compound; symmetry; system; functional; result; lab value
In₉Al₂GaTe₃Se₉; P31m, #157; +2% biaxial strain in the (0001) plane; PBE+D3(BJ); volume 30.7 A^3/atom; -
SnCdSeTe; P4/mmm, #123; -; PBEsol; volume 26.7 A^3/atom; -
ordered CdTe₀.₅Se₀.₅; P4̄m2, #115; -4.5% biaxial strain in the (001) plane, other dimensions held; PBEsol+D3(BJ); lowest zone-center optical phonon frequency (negative if imaginary) -30.80 cm^-1; -
hexagonal InN; -; -1.5% biaxial strain in the (11-20) plane; MACE-MPA-0 (machine-learned potential); volume 15.9 A^3/atom; unstrained InN (P63mc): volume 15.39 Å³/atom (diffraction)
Pb₂BiTaO₆; R3̄, #148; +2% uniaxial strain along [11-20]; PBE; "cell parameter along the c axis 14.15 Å; density 9.568 g/cm³; average nearest-neighbor distance ⟨d_NN⟩ 2.157 Å; shortest bond length from O to its first coordination sphere 2.009 Å; largest O–ligand distance in the first coordination shell 2.024 Å; average transverse strain -0.676 %"; -
CdZn₂P₂; P4̄2m, #111; -; WC; volume 19.3 A^3/atom; -
WMo; Cmmm; -; AM05; "density of states N(E) averaged over approximately E_F ± 0.2 eV 0.523 states/eV per atom; Hill-averaged shear modulus G_H 142.4 GPa; VRH Young's modulus 369.8 GPa; E − E(CsCl-type) 5.35 meV atom⁻¹"; -
Li2FeTe2; P-4m2; spins ferromagnetic; PBE; "unit cell dimension a 4.399 Å; cell parameter along the c axis 6.651 Å; density 4.192 g/cm³; average nearest-neighbor distance ⟨d_NN⟩ 2.724 Å"; -
Mg₃NiP₂O₉; C2/m, #12; -; r2SCAN; magnetic moment 0.13 Bohr magnetons per atom; -
Ag₃Cu₃Sn₂; Pm, #6; +1% uniaxial strain along [001]; PET-MAD-S 1.6 (machine-learned potential); volume 16.5 A^3/atom; -
β-NaS; P63/mmc; +3% biaxial strain in the (0001) plane, other dimensions held; GW (G0W0 from PBEsol); computed band-gap energy 2.90 eV; -
AlB₅N₆; P6̄m2, #187; -; r2SCAN+D3(BJ); computed band-gap energy 2.99 eV; -